Calculated properties

Calculations on BCuNi₂ (Cmcm) with r2SCAN yield a volume of 9.4 Å³ per atom. Calculations on BaCuO₇PV (Pnma) with r2SCAN+U yield a volume of 13.4 Å³ per atom. With r2SCAN, we obtain for BeC₂Mo₄ (Cmcm) a volume of 11.7 Å³ per atom. With r2SCAN, we obtain for Zr4ON (I41md) a volume of 16.1 Å³ per atom. Calculations on CuHg₃Se₄ (I4̄2m) with PBEsol yield a volume of 26.1 Å³ per atom. With r2SCAN, we obtain for LuMg₂ (Fd3̄m) a volume of 24.7 Å³ per atom. With r2SCAN, we obtain for TaV2W2Si10 (I4/mmm) a volume of 13.3 Å³ per atom. With r2SCAN, we obtain for CuRh₂Zr (P4/mmm) a volume of 14.8 Å³ per atom. In the lab, BiRbS4Si (P21/c) shows a volume of 26.63 Å³/atom (153 K, diffraction). With r2SCAN, we obtain for BiRbS₄Si (P2₁/c) a volume of 27.3 Å³ per atom. Experiment gives CuHgIS (Pna21) a volume of 26.18 Å³/atom (diffraction). Calculations on CuHgIS (Pna2₁) with r2SCAN yield a volume of 26.5 Å³ per atom. Calculations on Ca₂InO₆Ta (R3) with r2SCAN yield a volume of 12.8 Å³ per atom. As measured, Cd2Mn3O8 (C2/m) has a volume of 11.22 Å³/atom (diffraction). Calculations on Cd2Mn3O8 (C2/m) with r2SCAN+U yield a volume of 11.3 Å³ per atom.